[GW (G0W0 from PBE)] cubic perovskite LiBaF₃, +3% shear strain between [110] and [001]: calculated VBM–CBM gap = 9.79 eV; vs measured: unstrained LiBaF3 (Pm-3m): band gap 9.8 eV
[PBE+D3(BJ)] monoclinic TaPtSe₄ [P2/m]: D(E) averaged from about 0.2 eV below to about 0.2 eV above E_F = 0.565 states/eV per atom
[PBEsol] monoclinic PdNi₃Ge₄ [Pm], -2% uniaxial strain along [100]: length of lattice vector a = 5.317 angstrom, b-axis length = 3.515 angstrom, c = 5.893 angstrom, mass density = 8.641 g/cm³, average distance from each atom to its closest neighbor = 2.358 angstrom, shortest center-to-vertex distance in the Ge coordination polyhedron = 2.295 angstrom
[MACE-MPA-0 (machine-learned potential)] cubic Sc₃LaC [Pm-3m]: wavenumber of the lowest-lying optical phonon at the Brillouin zone centre (negative if imaginary) = 76.37 cm^-1
[PBEsol] CdZn2 [P6/mmm]: V/N = 16.8 Å3/atom
[HSE06@PBE] trigonal Ga₂AlN₃ [P3m1]: calculated direct band gap = 3.763 eV; vs measured: Ga2AlN3 (alloy, P63mc): band gap 4.09 eV (film, photoluminescence peak)
[PET-OMAD-S (machine-learned potential)] cubic SrPb₃ [Pm-3m], +3% biaxial strain in the (111) plane: E_strain = 10.93 meV/atom, mean in-plane normal stress in the tension-positive convention = 1.782 GPa
[PBE] YGaN2 [P-4m2], -1.5% uniaxial strain along [001]: m_h* (harmonic average over directions) = 1.459 m_0, E_strain = 0.745 meV/atom, σ_uniaxial (tensile > 0) = -1.043 GPa